DFT results

Task: estimate the PET-OMat-S (machine-learned potential) result for TaNb2Mo5 [I4/mmm] (-0.5% biaxial strain in the (001) plane) (remark: without LO-TO splitting).
Answer: highest Γ-point phonon frequency 249 cm⁻¹

Q: What does revPBE0 give for Pb3Hf2O7 [I4/mmm] (on the lattice of Ba3Hf2O7) (remark: without LO-TO splitting)?
A: The highest Γ-point phonon frequency is 619 cm⁻¹.

Q: What does PBEsol give for MgCa2F6 [P-31m] (+1.5% uniaxial strain along [0001]) (remark: without LO-TO splitting)?
A: The highest Γ-point phonon frequency is 424 cm⁻¹.

Q: What does PBEsol give for NaNCO [R3m] (at 10 GPa) (remark: without LO-TO splitting)?
A: The highest Γ-point phonon frequency is 2367 cm⁻¹.

Experimentally, Ga2O3 (C2/m) has a highest zone-centre phonon of 763 cm⁻¹ (β, 298 K, Ag(10), highest Raman-active mode).
Task: estimate the PBEsol result for monoclinic gallium(III) oxide (remark: without LO-TO splitting).
Answer: highest Γ-point phonon frequency 734 cm⁻¹

Task: estimate the HSE06 result for Mg4Zn3In [P4/mmm] (remark: without LO-TO splitting).
Answer: highest Γ-point phonon frequency 267 cm⁻¹

Q: What does PBEsol give for Ca3Lu4O9 [R32] (remark: without LO-TO splitting)?
A: The highest Γ-point phonon frequency is 663 cm⁻¹.

Q: What does HSE06 give for L10 AuCu (+2% uniaxial strain along [110], other dimensions held) (remark: without LO-TO splitting)?
A: The highest Γ-point phonon frequency is 177 cm⁻¹.

Q: What does PET-MAD-S 1.6 (machine-learned potential) give for cubic perovskite cesium magnesium chloride (remark: without LO-TO splitting)?
A: The highest Γ-point phonon frequency is 234 cm⁻¹.

Task: estimate the r2SCAN result for Ba2ZrPbO6 [Fm-3m] (+1% uniaxial strain along [111]) (remark: without LO-TO splitting).
Answer: highest Γ-point phonon frequency 744 cm⁻¹

Q: What does PET-OMAD-S+D3(BJ) (machine-learned potential) give for Li2CaI4 [Cmmm] (remark: without LO-TO splitting)?
A: The highest Γ-point phonon frequency is 283 cm⁻¹.

Q: What does r2SCAN give for MgTe2 [Pnnm] (remark: without LO-TO splitting)?
A: The highest Γ-point phonon frequency is 223 cm⁻¹.

Q: What does PBEsol give for AcInSe2 [R-3m] (remark: without LO-TO splitting)?
A: The highest Γ-point phonon frequency is 136 cm⁻¹.

Q: What does rVV10 give for TiWS2Te2 [P-6m2] (+2% uniaxial strain along [11-20]) (remark: without LO-TO splitting)?
A: The highest Γ-point phonon frequency is 340 cm⁻¹.

Task: estimate the PBEsol result for MgAgP [P4/nmm] (remark: without LO-TO splitting).
Answer: highest Γ-point phonon frequency 331 cm⁻¹

Q: What does r2SCAN+D3(BJ) give for Te2O3F2 [P-1] (remark: without LO-TO splitting)?
A: The highest Γ-point phonon frequency is 736 cm⁻¹.

Q: What does PBEsol give for ordered ZnSn0.5Si0.5As2 [I-42m] (at 0.5 GPa) (remark: without LO-TO splitting)?
A: The highest Γ-point phonon frequency is 405 cm⁻¹.

Q: What does SG4 give for ordered In0.5Al0.5As0.75Sb0.25 [R3m] (+3% uniaxial strain along [1-100]) (remark: without LO-TO splitting)?
A: The highest Γ-point phonon frequency is 343 cm⁻¹.

Task: estimate the LDA result for Pb2Te3 [R-3m] (remark: without LO-TO splitting).
Answer: highest Γ-point phonon frequency 115 cm⁻¹

Experimentally, WS2 (P63/mmc) has a highest zone-centre phonon of 438 cm⁻¹ (at 300 K, by infrared reflectance, on a pressed pellet).
Task: estimate the r2SCAN+D3(BJ) result for tungstenite (tungsten disulfide) [P63/mmc] (+1% biaxial strain in the (0001) plane) (remark: without LO-TO splitting).
Answer: highest Γ-point phonon frequency 438 cm⁻¹

Q: What does PBEsol give for LaMoN3 [Ama2] (remark: without LO-TO splitting)?
A: The highest Γ-point phonon frequency is 912 cm⁻¹.

Task: estimate the HSE06 result for Y2SiS [R-3m] (remark: without LO-TO splitting).
Answer: highest Γ-point phonon frequency 333 cm⁻¹

In the lab, TaS2 (P63/mmc) shows a highest zone-centre phonon of 400 cm⁻¹ (2H, Raman spectroscopy).
Q: What does r2SCAN+D3(BJ) give for 2H-TaS2 [P63/mmc] (remark: without LO-TO splitting)?
A: The highest Γ-point phonon frequency is 407 cm⁻¹.

Q: What does r2SCAN give for Sr4SSe3 [P4/mmm] (remark: without LO-TO splitting)?
A: The highest Γ-point phonon frequency is 226 cm⁻¹.